DFT results

At the vdW-DF3-opt1 level, vanadium aluminum carbide MAX phase (+1.5% biaxial strain parallel to (10-10)) shows a density of states within about 0.2 eV of the Fermi level of 0.585 states/eV per atom. According to PET-MAD-S 1.6 (machine-learned potential), Cu4Fr3Rb in Pmmm (-1% biaxial strain parallel to (001)) has a volume of 39.8 Å³/atom. At the r2SCAN level, HP3-silicon disulfide (under 3 GPa pressure) shows a mean electron mass of 0.44 m_e. According to PBEsol+D3(BJ), Lu2CCl2 in R-3m has a hole mass (harmonic mean over directions) of 0.887 m_e. According to WC, molybdenum(VI) oxide (MoO3) in Cc has a theoretical band gap of 1.98 eV. Experimentally, MoO3 (α, orthorhombic) has a band gap of 3.0 eV (bulk, approximate value). According to PBEsol, Fe14CoNi in I4/mmm has a density of states within about 0.4 eV of the Fermi level of 0.935 states/eV per atom, a spin polarisation near the Fermi level of 5.32 % and a largest spin moment on one atom of 2.416 μB. According to revTPSS, S2Se2VZr in P-3m1 (remark: doubtful: the average over energy may be far from the value at the Fermi level itself, and can even change the other way) has a density of states within about 0.2 eV of the Fermi level of 0.327 states/eV per atom and a spin polarisation near the Fermi level of 66.55 %. At the MACE-MPA-0+D3(BJ) (machine-learned potential) level, cadmoselite (cadmium selenide) shows a volume of 29.0 Å³/atom. Experiment gives it a volume of 28.05 Å³/atom (diffraction). According to HSE06, NaFeF6 in R-3 (remark: doubtful: it includes the strain energy of another functional's geometry) has an energy of formation of -2.00 eV/atom. According to rVV10, BaIn2 in Imma has a theoretical band gap of 0.00 eV. According to PBEsol, Cs2BaCd2Se4 in C2/m has an elastic Debye temperature of 155.9 K. According to PBEsol, As3LiO8 in C2/m has an energy of formation of -1.31 eV/atom. At the PBEsol level, CoIrZr2 in R-3m shows a net moment of 0.00 μB/atom. According to LDA, HfS6SnTa in Cm has a density of states within about 0.2 eV of the Fermi level of 0.246 states/eV per atom. At the LDA level, B2 ruthenium aluminide (-1.6% biaxial strain parallel to (110)) shows a density of states within about 0.2 eV of the Fermi level of 0.726 states/eV per atom, a mean Fermi velocity of 5.955 10⁵ m/s, an energy relative to the unstrained cell of 9.813 meV/atom and a mean in-plane stress, positive in tension of -7.748 GPa. According to r2SCAN+D3(BJ), BrCl5Cs2Sn in I4mm has a theoretical band gap of 2.76 eV. At the PET-OMAD-S (machine-learned potential) level, Cs2F6NaZn in Fm-3m (+1% biaxial strain parallel to (111)) shows a volume of 16.4 Å³/atom. At the r2SCAN+D3(BJ) level, HfSSe in C2/m shows a shortest distance from Se to its first shell of neighbours of 2.655 Å and a longest distance from Se to its first shell of neighbours of 2.668 Å. At the PET-MAD-S 1.6 (machine-learned potential) level, AsBa4ITe2 in I4/mmm shows a volume of 42.7 Å³/atom. According to HISS, Fe2WCSn in P4/mmm has a density of states within about 0.2 eV of the Fermi level of 0.197 states/eV per atom, a spin polarisation near the Fermi level of -69.14 % and a largest spin moment on one atom of 2.549 μB. According to optB86b-vdW, Nb2O5 in Pnma has a mean electron mass of 1.04 m_e. In the lab, Nb2O5 (α) shows an electron mass of 4 m_e (oxygen-deficient, n-type, Seebeck effect). At the r2SCAN+D3(BJ) level, PtSSe in P2/m (P2/m-ordered, unlike-pair fraction 58%) shows a theoretical smallest direct gap of 0.882 eV. At the PBEsol level, Zr4HfAlN6 in C2/m (-1% biaxial strain in the (001) plane) shows a theoretical band gap of 0.00 eV. According to r2SCAN, Hg5S3Se2SnTe in Cm (same cell size and shape as SnPb5S3TeSe2) has a mean distance to the nearest neighbour of 2.563 Å and a mean distance from the Hg site to its 6 nearest neighbours of 3.110 Å.